DFT results

| compound | symmetry | case | experimental value | method | remark | E_f [eV atom⁻¹] |
|---|---|---|---|---|---|---|
| HgZn6S7 | R3m | - | - | WC | doubtful: it includes the strain energy of another functional's geometry | -0.70 |
| silica (SiO2) | No. 141 | relaxed from anatase | SiO2 (phase not stated): formation enthalpy = -908.3 kJ/mol (298 K) | hybrid DFT (HSE06) | doubtful: it includes the strain energy of another functional's geometry | -2.70 |
| Ca3CoO6 | No. 225 | - | - | DFT (r2SCAN) | - | -2.07 |
| cesium hexafluorogermanate (Cs2GeF6) | No. 225 | - | - | PET-MAD-S 1.6+D3(BJ) (machine-learned potential) | - | -3.06 |
| Nb5Mo3 | No. 123 | - | - | DFT (r2SCAN) | - | -0.12 |
| CsTlCu2F4 | No. 23 | - | - | PET-MAD-S 1.6+D3(BJ) (machine-learned potential) | - | -1.78 |
| Li2InBS4 | Ama2 | - | - | DFT (PBEsol) | - | -0.84 |
| PbZn4Se5 | I4/mmm | - | - | hybrid DFT (HSE06) | doubtful: it includes the strain energy of another functional's geometry | -0.46 |
| TaRh3 | No. 139 | - | - | AM05 | doubtful: it includes the strain energy of another functional's geometry | -0.55 |
| C3H7NO2 | No. 2 | - | formation enthalpy = -517.1 kJ/mol, or -0.4123 eV/atom | rVV10 | - | -0.52 |
| Rh4AuMg3 | No. 139 | - | - | DFT (PBEsol) | - | -0.27 |
| CoPd2Cu3Sn6 | No. 156 | - | - | MACE-MPA-0 (machine-learned potential) | - | -0.18 |
| NbW3Se6Te2 | No. 187 | - | - | r2SCAN+D3(BJ) | - | -0.54 |
| BeZnSi2As4 | No. 121 | - | - | MACE-MPA-0 (machine-learned potential) | - | -0.19 |
| ordered WTiS1.5Te2.5 | No. 156 | - | - | r2SCAN+rVV10 | - | -0.64 |
| Al2CF2 | R-3m | - | - | rev-vdW-DF2 | - | -1.81 |
| CaMnF6 | No. 148 | - | - | OFR2 | - | -3.01 |
| BaZn2Si | No. 59 | - | - | DFT (r2SCAN) | - | -0.22 |
| ordered In0.4Ga0.6N | No. 8 | - | - | PET-OMat-S (machine-learned potential) | - | -0.25 |
| C4H7BrINO2 | Cc | - | - | DFT (PBEsol) | - | -0.41 |
| ScRh4Ga3 | Pmmm | - | - | PET-OMat-S (machine-learned potential) | - | -0.79 |
| LiMgPdSn | No. 93 | - | - | rev-vdW-DF2 | doubtful: it includes the strain energy of another functional's geometry | -0.38 |
| ZrMoSi | No. 189 | - | - | DFT (PBEsol) | - | -0.69 |
| Ru2Co3Si10 | R-3m | - | - | PET-OMat-S (machine-learned potential) | - | -0.37 |